We ran PET-OMat-S (machine-learned potential) on the (010) surface plane of C<sub>3</sub>Mo<sub>2</sub>W [Cm, no. 8] (4.3 Å film) and found that its γ<sub>surf</sub> is 3.53 J/m2. We ran r2SCAN on the (100) surface plane of AuCsO [Cmcm, no. 63] (11.6 Å film) and found that its average nearest-neighbor distance is 2.314 angstrom, its height difference between the highest and lowest nuclei in the film is 8.786 angstrom and its minimum nearest-neighbour distance is 2.024 angstrom. We ran optB88-vdW on a two-dimensional structure of GaInSe<sub>2</sub> [P6<sub>3</sub>mc, no. 186] (1 layer) (remark: doubtful) and found that its ionization potential is 6.05 eV. When a two-dimensional structure of Bi<sub>2</sub>PbTe<sub>4</sub> is calculated with PBE, the direction-averaged hole mass m<sub>h</sub> (harmonic mean) is 0.601 m0. We ran PW91 on the (100) surface of ZrO2 [P42/nmc] (9.0 Å film) and found that its E<sub>vac</sub> − E<sub>CBM</sub> is 2.05 eV. In experiments on ZrO2 (phase not stated), the electron affinity is 2.5 eV. We ran optB88-vdW on bismuth at the tin position (Bi<sub>Sn</sub>) in PtS<sub>4</sub>Sn [P-3m1, no. 164] (under +2% of biaxial strain in the (0001) plane, 1 in 4) and found that its ΔE<sub>sub</sub> is 1.13 eV. We ran PET-OMat-S (machine-learned potential) on the neutral aluminum vacancy (V<sub>Al</sub>) (12-fold site) in Al<sub>8</sub>Cr<sub>4</sub>Th [I4/mmm, no. 139] (26-atom cell, from the pure elements) and found that its formation enthalpy is 2.37 eV. We ran PBE on a two-dimensional structure of HfSSeSnTe<sub>2</sub> and found that its ΔH<sub>f</sub> is -0.61 eV atom⁻¹. We ran PET-OMat-S (machine-learned potential) on the (010) surface plane of HfO<sub>4</sub>V [Cmmm, no. 65] (13.2 Å film) and found that its γ<sub>surf</sub> is 0.76 J/m2. We ran PBE on the (11-20) surface plane of N<sub>2</sub>NbTi [P-6m2, no. 187] (7.3 Å film) and found that its average nearest-neighbor distance is 2.078 angstrom, its height difference between the highest and lowest nuclei in the film is 5.739 angstrom and its minimum nearest-neighbour distance is 1.963 angstrom. When a two-dimensional structure of S<sub>3</sub>SeSn<sub>2</sub> [Cm, no. 8] (1 layer) is calculated with r2SCAN+D3(BJ), the ΔH<sub>f</sub> is -0.47 eV atom⁻¹. When the (100) surface plane of Au<sub>3</sub>In [Pmmn, no. 59] (9.4 Å film) is calculated with PBE (remark: doubtful: it includes the strain energy of another functional's geometry), the γ<sub>surf</sub> is 0.51 J/m2. When Cl substituting for O in Si2N2O [Cmc21] (1 in 6) is calculated with PBE, the total magnetic moment per cell is 1 μB and the largest local spin magnetic moment μ<sub>spin</sub> is 0.216 μB. When a two-dimensional structure of Cl<sub>2</sub>HfP<sub>2</sub>Zr [Pm, no. 6] (1 layer) is calculated with PBE (remark: doubtful), the direction-averaged hole mass m<sub>h</sub> (harmonic mean) is 2.364 m0. When beta-sodium disulfide is calculated with LDA (remark: doubtful: it includes the strain energy of another functional's geometry), the ΔH<sub>f</sub> is -1.00 eV atom⁻¹. Experiment gives it a formation enthalpy of -1.03 eV/atom (powder, 298.15 K, experimental value quoted from the National Bureau of Standards tables). We ran GLLB-SC on a two-dimensional structure of β-gallium(II) sulfide (2 layers) and found that its effective mass of electrons is 0.55 m0. When Al<sub>4</sub>AsP<sub>3</sub> [Cm, no. 8] is calculated with PBEsol, the calculated bandgap energy is 1.33 eV. We ran r2SCAN on HgMg<sub>4</sub>S<sub>4</sub>Se<sub>2</sub>Zn [Cm, no. 8] and found that its mean bond length at the Zn site for 4-fold coordination is 2.418 angstrom and its mean bond length at the Mg site for 4-fold coordination is 2.488 angstrom. We ran HSE06@PBE on the (001) surface plane of indium monoselenide [Pnnm, no. 58] (8.3 Å film) and found that its ionization potential is 5.70 eV. We ran LAK on the (100) surface of beta-GaAlO3 [C2/m] (5.9 Å film) (remark: doubtful: it includes the strain energy of another functional's geometry) and found that its γ<sub>surf</sub> is 0.81 J/m2. When a neutral Al vacancy in Ru2GaAl [P4/mmm] (32-atom cell, from the pure elements) is calculated with PET-OMAD-S (machine-learned potential), the formation enthalpy is 4.40 eV. We ran PBE on the neutral zirconium vacancy (V<sub>Zr</sub>) (15-fold site) in AlNZr<sub>3</sub> [Cmcm, no. 63] (30-atom cell) and found that its near-Fermi-level density of states (DOS, window half-width ≈ 0.4 eV) is 0.642 states/eV per atom. When CdSeTeZn [R3m, no. 160] is calculated with PBEsol (remark: doubtful: the cell and its end members may not have kept one structure), the mixing energy relative to CdZnSe<sub>2</sub> and CdZnTe<sub>2</sub> in the R3m structure is -11.05 meV/atom. We ran PET-MAD-S 1.6+D3(BJ) (machine-learned potential) on GaInSeTe [P3m1, no. 156] and found that its modulus of rigidity (Hill average) is 16.35 GPa, its VRH Young's modulus is 40.76 GPa, its elastic stiffness constant C<sub>11</sub> is 71.06 GPa, its elastic stiffness constant C<sub>12</sub> is 20.76 GPa, its elastic stiffness constant C<sub>13</sub> is 10.71 GPa and its elastic stiffness constant C<sub>33</sub> is 33.98 GPa.